{"compound": "cubic HgTe", "space_group": "F-43m, No. 216", "method": "RPBE", "B_0 [GPa]": 28, "experiment": "bulk modulus = 42.3 GPa (zincblende)"}
{"compound": "MnB4", "space_group": "P21/c", "method": "RPBE", "B_0 [GPa]": 263, "experiment": "bulk modulus = 254 GPa (monoclinic, Peierls-distorted, synchrotron powder X-ray diffraction in diamond anvil cell)"}
{"compound": "triclinic CuWO4", "method": "MS2", "B_0 [GPa]": 108, "experiment": "bulk modulus = 139 GPa"}
{"compound": "ThMn12-type TiBe12", "system": "with r2SCAN cell and atomic positions", "method": "RPA", "B_0 [GPa]": 127, "experiment": "bulk modulus = 123 GPa"}
{"compound": "O4 W1 Zn1", "space_group": "P2/c, No. 13", "method": "HSE", "B_0 [GPa]": 147, "experiment": "bulk modulus = 145 GPa (wolframite)"}
{"compound": "As1 In1", "method": "B3LYP", "B_0 [GPa]": 49, "experiment": "bulk modulus = 61 GPa"}
{"compound": "strontianite (SrCO3)", "space_group": "Pnma", "method": "rVV10", "B_0 [GPa]": 65, "experiment": "bulk modulus = 64 GPa (Brillouin scattering)"}
{"compound": "hexagonal WC", "space_group": "P-6m2, No. 187", "method": "r2SCAN+D3", "B_0 [GPa]": 412, "experiment": "bulk modulus = 384 GPa (WC-type (Bh), given as compressive modulus)"}